Simulation summary

According to r²SCAN, LuOs3B2 in P6/mmm (-0.8% biaxial strain parallel to (10-10)) has a volume of 13.0 Å³ per atom. In the lab, unstrained LuOs3B2 (P6/mmm) shows a volume of 13.16 Å³/atom (diffraction). At the PBEsol level, double perovskite Cs2AgAsCl6 shows a volume of 27.6 Å³ per atom. According to PBEsol, Sc2PCl in Fmmm (at 6 gigapascals) has a volume of 17.7 Å³ per atom. At the PBE level, BiScAl2O6 in I-42m (at 2 GPa) shows a volume of 10.3 Å³ per atom. According to LDA, GaAs (-3% biaxial strain parallel to (001)) has a volume of 21.3 Å³ per atom. In the lab, unstrained GaAs (F-43m) shows a volume of 22.59 Å³/atom (diffraction). According to PBE, VWO5 in I4mm has a volume of 16.9 Å³ per atom. According to r²SCAN, Pb2ZrTiO6 in I4mm (-2.4% biaxial strain parallel to (001)) has a volume of 13.7 Å³ per atom. At the SevenNet-l3i5 (machine-learned potential) level, AgO in P42/mmc shows a volume of 15.2 Å³ per atom. In experiments on AgO (C2/c), the volume is 13.33 Å³/atom (diffraction). According to PBEsol, Ti2TaNbRu4 in P4/mmm (+0.8% biaxial strain parallel to (001)) has a volume of 14.9 Å³ per atom. At the rigid-ion Morse (force field) level, ordered Mg0.5Zn0.5O in P-4m2 shows a volume of 11.9 Å³ per atom. At the PBEsol level, B2 NiMn in Pm-3m (at 8 GPa) shows a volume of 11.3 Å³ per atom. In experiments on NiMn (Pm-3m) at ambient pressure, the volume is 13.23 Å³/atom (diffraction). According to PBE, RbZn4As3 in P4/mmm (-0.75% biaxial strain parallel to (001)) has a volume of 23.1 Å³ per atom. As measured, unstrained RbZn4As3 (P4/mmm) has a volume of 22.52 Å³/atom (200 K, diffraction). According to r²SCAN, MoNbCN in R3m has a volume of 10.8 Å³ per atom. According to PET-OMAD-S (machine-learned potential), TaNbO5 in Pmm2 (-3% axial strain in the [001] direction) (remark: doubtful) has a volume of 13.5 Å³ per atom. At the SevenNet-0 (machine-learned potential) level, MgZnSc4N4F4 in F-43m shows a volume of 13.5 Å³ per atom. At the PBE+U level, Li6Eu6As17 in I-43m shows a volume of 23.7 Å³ per atom. According to PBE, Ti2CSi in Pmmn has a volume of 13.3 Å³ per atom. At the PET-OMat-S (machine-learned potential) level, InGa5N6 in Cm (+1% biaxial strain parallel to (001)) shows a volume of 12.6 Å³ per atom. At the PBEsol level, Pb3GeSn2 in P3m1 shows a volume of 36.5 Å³ per atom. At the PBEsol level, RuSi in F-43m shows a volume of 18.2 Å³ per atom. At the LDA level, Cd2SbBr in P3m1 (at 2 gigapascals) shows a volume of 26.6 Å³ per atom. According to r²SCAN, Zr6C5N in P-3m1 has a volume of 12.9 Å³ per atom. According to PBEsol, Si4C3Ge in Amm2 (+1% axial strain in the [001] direction) has a volume of 12.6 Å³ per atom. According to PET-MAD-S 1.6+D3(BJ) (machine-learned potential), 2H-WSe2 (+2% biaxial strain parallel to (0001)) has a volume of 21.6 Å³ per atom. Experimentally, unstrained WSe2 (P63/mmc) has a volume of 20.15 Å³/atom (diffraction). According to PBE+U, TlPbCrF6 in P-31c has a volume of 17.5 Å³ per atom. According to rVV10, molysite (FeCl3) (+3% axial strain in the [11-20] direction) (remark: not the ground state) has a volume of 23.5 Å³ per atom. Experimentally, unstrained FeCl3 (R-3) has a volume of 23.12 Å³/atom (diffraction). At the SevenNet-0+D3(BJ) (machine-learned potential) level, B1 SrSe shows a volume of 30.1 Å³ per atom. When SrSe (Fm-3m) is measured, the volume is 30.23 Å³/atom (diffraction). At the PBE level, BaCu2SnSe4 in Ama2 (-1.6% biaxial strain parallel to (100)) shows a volume of 26.9 Å³ per atom. As measured, unstrained BaCu2SnSe4 (Ama2) has a volume of 26.37 Å³/atom (298 K, diffraction). At the PBEsol level, ordered GaP0.75Sb0.25 in Amm2 shows a volume of 22.5 Å³ per atom. According to PBE, YScGaN3 in P3m1 has a volume of 11.9 Å³ per atom. At the PBE level, Ta3Si4C5Ge2 in Cm shows a volume of 13.8 Å³ per atom. At the PBE level, BaSrZr2O6 in P4/mmm shows a volume of 14.8 Å³ per atom.